Simulation summary

CuSrO6I (space group P312), under uniaxial strain of -0.75% in the [1-100] direction by HSE06 => maximum spin magnetic moment on a single atom 1.098 μ_B, elastic strain energy 0.380 meV atom⁻¹, uniaxial tensile stress (negative in compression) -1.179 GPa
Sr3CaAu2Sb2 (space group P-4m2) by PBEsol => atomic volume 28.3 Å³/atom
2H-NbSe2 (space group P63/mmc), +4.5% biaxial strain in the (0001) plane by r²SCAN+D3(BJ) => density of states N(E) averaged over approximately EF ± 0.2 eV 1.065 states/eV per atom, elastic strain energy 51.27 meV atom⁻¹, mean in-plane stress σ∥ (positive = tensile) 7.524 GPa
silver aluminum diselenide (space group R-3m), fixed AgAlS2 cell by HISS => computed lowest direct bandgap 2.985 eV; vs experimental value: unstrained AgAlSe2 (I-42d): band gap = 2.55 eV
ZrGeSb (space group P4/nmm), -1% uniaxial strain along [001] by SevenNet-l3i5 (machine-learned potential) => elastic strain energy 0.886 meV atom⁻¹, uniaxial tensile stress (negative in compression) -1.340 GPa
ZnPt2Sc (space group P4/mmm) by PBEsol (remark: doubtful) => bulk resistivity × MFP, c direction 59.49 10⁻¹⁶ Ω m²
SnPb2Ba3S6 (space group C2) by ωB97X (remark: doubtful: it includes the strain energy of another functional's geometry) => alloy formation enthalpy from the C2/m parent compounds Ba5SnS6 and Pb5SnS6 -21.91 meV atom⁻¹
GaMoHf (space group Imma) by WC => computed band-gap energy 0.00 eV
Ti3S5Se (space group P3m1) by rVV10 => atomic volume 20.1 Å³/atom
PtNiBr6 (space group R-3) by PBEsol+SOC (remark: not the ground state) => maximum spin magnetic moment on a single atom 1.192 μ_B, largest single-atom μ_orb (magnitude) 0.114 μ_B
Zn3Hg4Se2Te5 (space group R3m) by Stillinger-Weber (force field) => min. optical phonon freq. at Γ (imag. as negative) 19.15 cm^-1
Bi2STeCl2 (space group P3m1), under uniaxial strain of -1% in the [0001] direction by LDA => computed band-gap energy 0.90 eV
SrSi2-type barium disilicide, [001] axis strained by +1.5%, remaining dimensions unchanged by HSE06 => computed band-gap energy 0.35 eV; vs experimental value: unstrained BaSi2 (Pnma): band gap = 1.3 eV
PbLi3 (space group Fm-3m), under 3 GPa pressure by r2SCAN => a-axis lattice constant 6.467 Å, density 5.599 g/cm3, average nearest-neighbor distance 2.800 Å, average nearest-neighbor distance at the 8-coordinate Pb site 2.800 Å; vs experimental value: PbLi3 (β-Li3Bi type, Fm-3m) at ambient pressure: a = 6.687 Å (X-ray diffraction), density = 5.06 g/cm³ (X-ray density, X-ray diffraction)
ordered Al1.5Ga0.5YN3 (space group P-6m2) by GAM => direction-averaged optical dielectric constant 6.149, polarization-averaged long-wavelength refractive index 2.480
L12 Pt3Zr, +0.75% equibiaxial strain in (001) by r²SCAN+rVV10 => atomic volume 16.3 Å³/atom; vs experimental value: unstrained Pt3Zr (Pm-3m): volume = 15.88 Å³/atom (diffraction)
CdHg5S2Te4 (space group P3m1) by HSE06 => computed band-gap energy 0.00 eV
AlZnMgCuS4 (space group I-4) by HSE06 => computed band-gap energy 3.33 eV
Pd4ZnCuAl2 (space group Cmmm) by r2SCAN => density 9.155 g/cm3, average nearest-neighbor distance 2.634 Å, a-axis lattice constant 5.724 Å, lattice parameter b 6.756 Å, c 5.709 Å, mean Cu–neighbor distance (12 nearest neighbors) 2.708 Å
Al4Zn3Sr2Si (space group P-4m2) by MACE-MPA-0 (machine-learned potential) => E_form -0.25 eV per atom
AlLiCs2Cl6 (space group Fm-3m), fixed Cs2LiScCl6 cell by DD-RSH-CAM => computed lowest direct bandgap 7.035 eV
Rb3AgI4 (space group Cmmm) by PBEsol => computed band-gap energy 2.39 eV
Mg3CaO4 (space group Cmmm) by PBEsol+D3 (remark: doubtful: it includes the strain energy of another functional's geometry) => E_form -2.94 eV per atom
Al2PtCo (space group P2_1) by TM (remark: doubtful: it includes the strain energy of another functional's geometry) => E_form -0.69 eV per atom
MoTaSSe3 (space group P3m1) by r²SCAN+D3(BJ) => a-axis lattice constant 3.343 Å, c 12.78 Å, density 7.328 g/cm3, average nearest-neighbor distance 2.519 Å
Sc2Si (space group Cmcm), fixed Y2Si cell by OFR2 => density of states N(E) averaged over approximately EF ± 0.2 eV 0.723 states/eV per atom
Heusler AlRu2Nb, +1.5% equibiaxial strain in (001) by HSE06 (remark: doubtful) => computed lowest direct bandgap 0.527 eV
CaC2-type barium peroxide, under uniaxial strain of -0.75% in the [110] direction by r2SCAN => atomic volume 16.5 Å³/atom; vs experimental value: unstrained BaO2 (I4/mmm): volume = 16.52 Å³/atom (diffraction)
CuAg2Mo2 (space group I4mm), [001] axis strained by +2.4%, remaining dimensions unchanged by EAM (force field) (remark: doubtful: it relaxed to a cell whose proportions differ from the given one's by over 8%; without LO-TO splitting) => top zone-centre optical mode 194 cm^-1
ordered NiTe0.25S0.75 (space group Pm), under uniaxial strain of +0.75% in the [100] direction by LDA => computed band-gap energy 0.00 eV
hexagonal lanthanum(III) oxide (space group P-3m1), under uniaxial strain of -1% in the [1-100] direction by r2SCAN => elastic strain energy 0.490 meV atom⁻¹, uniaxial tensile stress (negative in compression) -0.910 GPa
InAlSTe (space group Pm) by PET-OMAD-S+D3(BJ) (machine-learned potential) => atomic volume 23.5 Å³/atom